First-principles data

| Crystal | Space group | System | Theory | Volume per atom [Å3/atom] | lab value |
|---|---|---|---|---|---|
| Sr2PbTiO6 | P4mm | - | SevenNet-l3i5 (machine-learned potential) | 15.1 | - |
| Co$_2$C | Pnnm | +3.6% biaxial strain in the (001) plane | PBE | 9.5 | unstrained Co2C (Pnnm): volume 9.38 Å³/atom (diffraction) |
| Cs$_2$AuMnCl$_6$ | P-3m1 | - | MACE-MPA-0 (machine-learned potential) | 30.6 | - |
| ZrP2 | Pnma | +1% uniaxial strain along [010] | PBE | 16.9 | unstrained ZrP2 (Pnma): volume 16.69 Å³/atom (diffraction) |
| trigonal Te | - | - | PBE+D3(BJ) | 31.7 | volume 33.94 Å³/atom (diffraction) |
| CsLiWO$_4$ | F-43m | - | r²SCAN | 21.5 | - |
| ZrN | P63/mmc | -4.5% biaxial strain in the (0001) plane | WC | 11.2 | unstrained ZrN (Fm-3m): volume 11.99 Å³/atom (diffraction) |
| TiHfNbN3 | P3m1 | - | r²SCAN | 10.6 | - |
| Hf$_2$ZrTiS$_2$Se$_6$ | Cm | +1.5% biaxial strain in the (100) plane | r2SCAN+D3(BJ) | 24.3 | - |
| NiFe | P-6m2 | - | PBEsol | 10.8 | NiFe (P4/mmm): volume 11.49 Å³/atom (diffraction) |
| Rb$_4$Cu$_3$VF$_{12}$ | I4/mmm | - | PBE+U | 15.3 | - |
| NaLi$_4$VO$_4$ | Pmmn | - | PBE+U | 11.4 | - |
| ZrVC2 | R-3m | - | optB86b-vdW | 10.8 | - |
| CoRu | P6$_3$/mmc | - | PBEsol | 12.0 | - |
| 3R beta-In$_2$Se$_3$ | - | - | PBE+D3(BJ) | 24.9 | volume 27.85 Å³/atom (diffraction) |
| CdZnSi$_2$O$_6$ | R3 | +1.5% uniaxial strain along [1-100] | PBEsol | 9.8 | - |